When calcite-type ZnCO₃ is calculated with HSEsol, the compression modulus is 141 GPa. In experiments on it, the bulk modulus is 124 GPa.
When spinel MnV₂O₄ is calculated with r2SCAN, the compression modulus is 177 GPa.
We ran r2SCAN+U, Reuss's bound, as under hydrostatic pressure on monoclinic CaFeSi₂O₆ in C2/c, monoclinic and found that its compression modulus is 112 GPa. Experiment gives it a bulk modulus of 117 GPa (hedenbergite, single crystal, 298 K, X-ray diffraction).
When cubic PtAs₂ in Pa3̄, cubic is calculated with r2SCANh, the compression modulus is 160 GPa. In experiments on it, the bulk modulus is 220 GPa (high-pressure equation of state).
When spessartine (Mn₃Al₂Si₃O₁₂) is calculated with PET-OMat, Reuss's bound at 300 K, on a structure that the potential relaxed and DFT didn't, the compression modulus is 152 GPa. As measured, it has a bulk modulus of 177.6 GPa (isothermal).
When post-perovskite CaPtO₃ is calculated with r2SCAN+D3, the compression modulus is 175 GPa.
When cubic CeB₆ in Pm3̄m, cubic is calculated with AM05, the compression modulus is 179 GPa. Experiment gives it a bulk modulus of 167 GPa (simple cubic hexaboride, powder, 15 K, synchrotron x-ray diffraction).
We ran LAK on BaZnF4 in Cmc21 and found that its compression modulus is 65 GPa.
We ran revPBE on orthorhombic K₂SO₄ and found that its compression modulus is 16 GPa.
We ran revPBE on delta-MoN in P6₃mc, hexagonal and found that its compression modulus is 320 GPa. In experiments on it, the bulk modulus is 345 GPa (powder, synchrotron X-ray diffraction in a diamond anvil cell).
We ran optB86b-vdW on 1T-TiSe₂ in P3̄m1, trigonal and found that its compression modulus is 38 GPa.
When orthorhombic Ca₂CuO₃ in Immm, orthorhombic is calculated with PET-OMat, Reuss's bound at 300 K, on a structure that the potential relaxed and DFT didn't, the compression modulus is 100 GPa.
When B6O in R-3m is calculated with BLYP, the compression modulus is 219 GPa. Experimentally, it has a bulk modulus of 230 GPa (polycrystal).
When bütschliite K₂Ca(CO₃)₂ is calculated with r2SCAN+D3, the compression modulus is 56 GPa. Experimentally, it has a bulk modulus of 46.9 GPa (single crystal, 295 K, single-crystal and powder synchrotron XRD in a diamond anvil cell).
When zinc-blende GaP in F4̄3m, cubic is calculated with PBE0, the compression modulus is 89 GPa. Experiment gives it a bulk modulus of 87.5 GPa (zinc blende, single crystal, single-crystal XRD in diamond anvil cell).
When MnSiO₃ clinopyroxene is calculated with r2SCAN+D3 (remark: D3 may have made this false), the compression modulus is 88 GPa. In the lab, it shows a bulk modulus of 102 GPa (clinopyroxene P21/c).
We ran vdW-DF2 on tetragonal Fe₂As in P4/nmm, tetragonal and found that its compression modulus is 71 GPa. When it is measured, the bulk modulus is 168.6 GPa (high-pressure synchrotron X-ray diffraction).
We ran SCAN on Nb₄AlC₃ MAX phase and found that its compression modulus is 226 GPa.
When hexagonal Ti₂InC in P6₃/mmc, hexagonal is calculated with RPBE, the compression modulus is 119 GPa. In the lab, it shows a bulk modulus of 148 GPa (211 MAX phase, hexagonal, powder, 300 K, high-pressure synchrotron XRD in DAC).
We ran PBE+D3 on alpha-Fe₂O₃ and found that its compression modulus is 175 GPa. When it is measured, the bulk modulus is 225 GPa (corundum type (alpha), single crystal, single-crystal XRD compression).
We ran r2SCAN+rVV10 on tetragonal TlInSe₂ and found that its compression modulus is 32 GPa.
We ran PBE, Reuss's bound, as under hydrostatic pressure on magnesite (MgCO3) in R-3c and found that its compression modulus is 99 GPa. In the lab, it shows a bulk modulus of 100 GPa.
We ran revPBE+D3 on rhombohedral perovskite PrAlO₃ and found that its compression modulus is 190 GPa.
When C15 YAl₂ is calculated with vdW-DF3-opt2, the compression modulus is 83 GPa. Experiment gives it a bulk modulus of 80 GPa.